ordered Hg0.5Zn0.5S0.5Se0.5 (R3m)
functional: DFT-PBEsol
volume: 23.8 A^3/atom

ordered Ge0.2Si0.8C (P3m1)
functional: PET-OMat-S (machine-learned potential)
volume: 10.8 A^3/atom

Pb4SSeTe2 (C2/m)
functional: DFT (LDA)
volume: 29.3 A^3/atom

Ge1 Hf1 O7 Y2 (Cm), at 7.5 gigapascals
functional: PET-MAD-S 1.6 (machine-learned potential)
volume: 11.7 A^3/atom

tetragonal lanthanum oxyfluoride (P4/nmm)
functional: DFT-PBE
volume: 16.6 A^3/atom
measured: volume = 16.32 Å³/atom (diffraction)

bismuth scandate (P3m1)
functional: DFT-PBEsol
volume: 13.1 A^3/atom
measured: BiScO3 (C2): volume = 13.73 Å³/atom (diffraction)

Ag1 Ge1 Ni2 (Fm-3m)
functional: DFT-PBEsol
volume: 12.7 A^3/atom

rock salt barium selenide, at 0.5 gigapascals
functional: DFT-r2SCAN
volume: 36.7 A^3/atom
measured: BaSe (Fm-3m) at ambient pressure: volume = 35.94 Å³/atom (diffraction)

scandium tantalate (Cmc21), +2% isotropic strain within the (001) plane
functional: SevenNet-l3i5 (machine-learned potential)
volume: 13.5 A^3/atom

ordered AlAs0.75P0.25 (P-43m)
functional: DFT-PBE
volume: 22.8 A^3/atom

Cs1 O6 Sn2 Y1 (I-42m)
functional: SevenNet-l3i5 (machine-learned potential)
volume: 14.1 A^3/atom

magnesium cobaltite (Pmmn)
functional: PET-MAD-S 1.6 (machine-learned potential)
volume: 9.5 A^3/atom

Al1 As3 Ga2 In3 P3 (P31m), -0.5% isotropic strain within the (0001) plane
functional: PET-OMAD-S (machine-learned potential)
volume: 23.9 A^3/atom

In2 N4 Sc1 Y1 (Imma), Imma ordering, 62% unlike pairs
functional: DFT-PBEsol
volume: 12.6 A^3/atom

rhombohedral antimony selenide
functional: r2SCAN+rVV10
volume: 27.2 A^3/atom
measured: Sb2Se3 (Pnma): volume = 27.09 Å³/atom (diffraction)

Mg3 O7 Zn4 (R3m), +1% isotropic strain within the (11-20) plane
functional: rigid-ion Morse (force field)
volume: 12.0 A^3/atom

ordered ZrGe0.5Si0.5O4 (I-4)
functional: DFT-PBE
volume: 10.4 A^3/atom

indium niobate (P-4m2), at 2 gigapascals
functional: DFT-PBEsol
volume: 11.0 A^3/atom
measured: InNbO4 (P2/c) at ambient pressure: volume = 11.96 Å³/atom (diffraction)

S5 Ta1 V1 (Cmcm), at 6 gigapascals
functional: DFT-r2SCAN
volume: 23.0 A^3/atom

ordered CdS0.5Se0.25Te0.25 (Pm), at 2 gigapascals
functional: Stillinger-Weber (force field)
volume: 26.7 A^3/atom

thiospinel FeNi2S4, -0.75% isotropic strain within the (111) plane
functional: CHGNet 0.3.0 (machine-learned potential)
volume: 14.7 A^3/atom
measured: unstrained FeNi2S4 (Fd-3m): volume = 15.14 Å³/atom (diffraction)

Ge2 Nd3 Ni4 Si2 (Immm)
functional: DFT-PBE
volume: 17.8 A^3/atom

Rh3 Ti1 (Pm-3m)
functional: DFT-PBEsol
volume: 13.7 A^3/atom
measured: volume = 13.96 Å³/atom (diffraction)

Fe9 Ge5 Y4 (R3m)
functional: DFT-PBE
volume: 15.6 A^3/atom

ordered W0.5Mo0.5 (Pmm2), +2.4% [010] uniaxial strain
functional: PET-OMAD-S (machine-learned potential)
volume: 15.7 A^3/atom

rorisite (CaFCl)
functional: DFT-PBEsol
volume: 16.7 A^3/atom
measured: volume = 17.23 Å³/atom (diffraction)

Fe2 Ni8 Pd1 Pt1 (P2/m)
functional: DFT-PBE
volume: 11.9 A^3/atom

C6 Fe4 Os4 Y3 (Fmmm)
functional: DFT-PBE
volume: 12.2 A^3/atom

Pb2ZrSnO6 (P4/mmm)
functional: DFT-PBEsol
volume: 13.8 A^3/atom

ordered Al0.5Ga1.5O3 (Cm), +2% [001] uniaxial strain
functional: GFN1-xTB (tight binding)
volume: 11.2 A^3/atom

Sr2SnTiO6 (Amm2)
functional: DFT (LDA)
volume: 12.4 A^3/atom

Re1 W7 (C2/m)
functional: DFT-r2SCAN
volume: 15.8 A^3/atom